Calculated properties

[MACE-MPA-0 (machine-learned potential)] Cu2ZnHfSe4 in I-4, -2% uniaxial strain along [001]: mean atomic volume = 24 A^3/atom
[DFT (PBEsol)] Na₃YBr₆ in #225, under an applied pressure of 6 GPa: mean atomic volume = 28 A^3/atom
[DFT-LDA] PtNi₆ in #12, opposite spins on successive (010) layers: mean atomic volume = 11 A^3/atom
[GFN1-xTB (tight binding)] ordered CoGe₀.₂₅Si₀.₇₅ in #146: mean atomic volume = 12 A^3/atom
[MACE-MPA-0 (machine-learned potential)] TiTa₂NbC₄ in #10, uniaxially strained by +1.6% along [010]: mean atomic volume = 11 A^3/atom
[DFT (PBE)] K2TaBiO6 in Fm-3m: mean atomic volume = 14 A^3/atom
[MACE-MPA-0 (machine-learned potential)] Mn₂AlP₂ in #65 (remark: doubtful: it relaxed to a cell whose proportions differ from the given one's by over 8%): mean atomic volume = 15 A^3/atom
[CHGNet 0.3.0+D3(BJ) (machine-learned potential)] 1T-HfSe2 in P-3m1, -1% biaxial strain in the (0001) plane: mean atomic volume = 24 A^3/atom
[SevenNet-l3i5+D3(BJ) (machine-learned potential)] wurtzite CdTe: mean atomic volume = 35 A^3/atom [measured: CdTe (F-43m): volume 34.01 Å³/atom (diffraction)]
[DFT (PBE)] PbSnS₂ in #8, -4.5% isotropic strain within the (010) plane: mean atomic volume = 25 A^3/atom
[DFT (PBEsol)] La5Si5I3 in C2/m: mean atomic volume = 28 A^3/atom
[DFT (PBE)] La3AlB in Pm-3m: mean atomic volume = 30 A^3/atom